Calculations on Na₂CrO₄ (sodium chromium oxide) (space group I4̄2d) with r2SCAN yield an atomic volume of 15 A^3/atom. In the lab, Na2CrO4 (Cmcm) shows a volume of 13.84 Å³/atom (diffraction).
With r²SCAN+rVV10, we obtain for (Se₂S₆)(I₂) (space group C2/c) an atomic volume of 31 A^3/atom.
Calculations on MgCrV₂O₆ (magnesium chromium vanadium oxide) (space group R3) with r2SCAN yield an atomic volume of 10 A^3/atom.
Calculations on Ca(IO₃)₂ (space group P2₁) with PBE yield an atomic volume of 19 A^3/atom. As measured, Ca(IO3)2 (P21/c) has a volume of 15.66 Å³/atom (diffraction).